MACE-MPA-0 (machine-learned potential) gives ZrVN2 [P4/mmm] (remark: not the ground state) an elastic constant C44 of 81.99 GPa, a Poisson's ratio (Hill average) of 0.309, a longitudinal speed of sound in a polycrystal of 7.449 km/s, a transverse speed of sound in a polycrystal of 3.917 km/s and an elastic Debye temperature of 590.6 K.

DFT (PBEsol) predicts that Nb2Zr2C3N [R-3m] (on the lattice of Hf2Zr2C3N) has a density of states within about 0.2 eV of the Fermi level of 0.378 states/eV per atom.

DFT (PBE) gives Zr2CN [P4/mmm] a density of 6.870 g/cm³, a mean distance to the nearest neighbour of 2.327 Å, a lattice constant a of 3.290 Å, a lattice constant c of 4.654 Å and a mean distance from the Zr site to its 6 nearest neighbours of 2.327 Å.

Tersoff (force field) predicts that SiO2 [P1] (-1% biaxial strain in the (001) plane) has an energy relative to the unstrained cell of 1.001 meV/atom and a mean in-plane stress, positive in tension of -0.847 GPa.

DFT (PBE) gives orthorhombic Li2Sn2O5 [Ccc2] a mean electron mass of 0.43 electron masses.

PBE+D3(BJ) predicts that PbSiP2 [R3m] (+1.6% biaxial strain in the (0001) plane) has a volume of 26.1 Å³ per atom.

GW (G0W0@PBE) gives MgZnO2 [R3m] (+2.4% biaxial strain in the (0001) plane) a computed band gap of 3.30 eV. When Mg0.5Zn0.5O (alloy) is measured, the band gap is 4.5 eV (film, metastable solid solution).

PET-OMat-S (machine-learned potential) gives Ru9Rh [P-6m2] a bulk modulus of 289 GPa.

PET-OMat-S (machine-learned potential) gives CdI2-type hafnium(IV) selenide (remark: doubtful: it includes the strain energy of another functional's geometry) an energy of formation of -1.32 eV per atom.

MS2 predicts that hexagonal K5CuSe3 [P-62m] has a mean electron mass of 0.29 electron masses.

DFT (PBE) predicts that trigonal Ag2CeAs2 [P-3m1] (-1.5% (10-10) biaxial strain, out-of-plane dimension fixed) (remark: without LO-TO splitting) has a top optical phonon of 178 cm⁻¹.

HSE06 hybrid DFT predicts that a two-dimensional structure of InSe (indium(II) selenide) has an ionization potential of 6.50 eV.

WC gives rock-salt lithium bromide [Fm-3m] a volume of 20.2 Å³ per atom. In the lab, it shows a volume of 20.81 Å³/atom (diffraction).

LDA (VWN) gives orthorhombic SnSiO4 [Cmmm] (under biaxial strain of +1.2% in the (010) plane) a computed band gap of 1.81 eV.

DFT (PBE) gives Sn7C [P-43m] a lattice constant a of 6.270 Å, a density of 5.680 g/cm³, a mean distance to the nearest neighbour of 2.529 Å, a shortest distance from C to its first shell of neighbours of 2.326 Å and a longest distance from C to its first shell of neighbours of 2.326 Å.

DFT-LDA gives tetragonal Sr2MnPtO6 [P4/mmm] a net moment of 0.32 μB per atom.

WC gives orthorhombic YReFe2Si2 [Cmmm] (with the lattice vectors of YReRu2Si2) a net moment of 0.65 μB per atom.

PBE+U predicts that trigonal CaMgCoF6 [P-31c] has a lattice constant a of 5.294 Å and a lattice constant c of 9.803 Å.

DFT (PBEsol) predicts that orthorhombic Mg2PbSe2S [Cmc2_1] has a mean electron mass of 0.78 electron masses.

SevenNet-l3i5 (machine-learned potential) predicts that cubic Pb3SiO [Pm-3m] has an elastic constant C11 of 97.12 GPa, an elastic constant C12 of 33.33 GPa and an elastic constant C44 of -1.48 GPa.

r2SCAN meta-GGA predicts that K4CrPtF12 [R-3m] (+1.5% biaxial strain in the (0001) plane) has a largest spin moment on one atom of 1.651 μB, an energy relative to the unstrained cell of 0.806 meV/atom and a mean in-plane stress, positive in tension of 0.535 GPa.

GFN1-xTB (tight binding) predicts that monoclinic In2GaAlN4 [Pm] has a volume of 14.7 Å³ per atom.

DFT (PBEsol) gives orthorhombic MnCoPtNi [Imma] (under biaxial strain of -2% in the (001) plane) a lattice constant a of 5.111 Å, a lattice constant b of 7.118 Å, a lattice constant c of 5.188 Å, a density of 12.94 g/cm³, a mean distance to the nearest neighbour of 2.546 Å and a shortest distance from Pt to its first shell of neighbours of 2.546 Å.

r2SCAN meta-GGA gives tetragonal NaBi [P4/mmm] (remark: without LO-TO splitting) a top optical phonon of 160 cm⁻¹.

PBE+U predicts that orthorhombic Rb4MnCu3F12 [Amm2] has an energy of formation of -2.52 eV per atom.

DFT (PBEsol) predicts that trigonal CaGaGeH [P3m1] (under biaxial strain of +2% in the (0001) plane) (remark: without LO-TO splitting) has a top optical phonon of 1180 cm⁻¹.

DFT (PBE) gives rhombohedral ScInBi2O6 [R3] (+6.75% shear deformation between [0001] and [11-20]) (remark: doubtful) a hole mass (harmonic mean over directions) of 3.914 m_e.

PW91 predicts that D019 Ti3Sn [P6_3/mmc] has a density of states within about 0.2 eV of the Fermi level of 1.034 states/eV per atom.

PBE0 gives In6As5Sb [Pm] (+3% shear strain between [010] and [100]) (remark: doubtful: the step to a band edge, which was taken from another method's bands, may not hold here) a computed band gap of 0.46 eV.

r2SCAN meta-GGA gives a sheet of InP (remark: doubtful) a density of states at the Fermi level of 0.084 states/eV per atom.

DFT (PBEsol) gives tetragonal HfSnTe4 [I-4] (under biaxial strain of -1.2% in the (001) plane) (remark: doubtful: the gap is so narrow that the bands may be inverted) a hole mass (harmonic mean over directions) of 0.462 m_e.

DFT (PBEsol) gives rhombohedral SnTiC2 [R-3m] (under biaxial strain of -3.6% in the (0001) plane) a lattice constant a of 3.096 Å, a lattice constant c of 15.90 Å, a density of 7.195 g/cm³, a mean distance to the nearest neighbour of 2.201 Å, a shortest distance from C to its first shell of neighbours of 2.176 Å and a longest distance from C to its first shell of neighbours of 2.276 Å.